Computed values

## orthorhombic YBa in Cmmm
r2SCAN+D3(BJ) results
electronic DOS in a window of about ±0.2 eV centered on the Fermi energy: 1.714 states/eV per atom
mean Fermi speed: 2.323 10⁵ m/s
ħω_p (directional average): 2.947 eV
(ρλ)_avg over directions: 19.21 10⁻¹⁶ Ω m²

## tetragonal NiPt2Cr in P4/mmm
HSE03 results
electronic DOS in a window of about ±0.4 eV centered on the Fermi energy: 0.546 states/eV per atom
spin polarization ratio near the Fermi energy: 5.83 %
largest on-site spin moment: 3.428 μB

## Heusler GaMnCo2 in Fm-3m, +3% uniaxial strain along [111]
DFT-r2SCAN results
length of lattice vector a: 5.715 Å
density: 8.636 g cm⁻³
mean NN distance: 2.455 Å
smallest first-neighbour distance of gallium: 2.455 Å
maximum first-shell bond length around gallium: 2.533 Å
average strain perpendicular to the loading direction: -0.497 %
experimental value: unstrained GaMnCo2 (L21 full Heusler, Fm-3m): a = 5.77 Å (300 K, powder XRD)

## triclinic BiBa4As3O10 in P1
DFT (LDA) results
remark: doubtful: it includes the strain energy of another functional's geometry
heat of formation: -2.31 eV/atom

## InGa5As6 in P3m1
DFT-PBEsol results
remark: without LO-TO splitting
ω_max(Γ): 270 cm-1

## Zn3InO4 in I-42m
DFT-PBEsol results
lowest zone-center optical phonon frequency (negative if imaginary): 105.4 cm-1
e-ph resistivity at room temperature (I ∥ ab): 32.72 μΩ-cm
ρ_c (phonon-limited, 300 K): 37.75 μΩ-cm
electron-phonon coupling parameter: 0.352
mean free path l_e of conduction electrons at room temperature: 8.638 nm

## tetragonal Cs2SI4 in I4/mmm
DFT-PBEsol results
heat of formation: -1.02 eV/atom

## trigonal Al2YS3 in P-3m1
DFT-r2SCAN results
elastic modulus C33: 144.6 GPa
elastic modulus C44: 62.29 GPa
ν (Hill average): 0.218
polycrystalline P-wave velocity: 6.615 km/s
S-wave velocity of the polycrystalline material: 3.971 km/s
Debye temperature (elastic): 500.3 K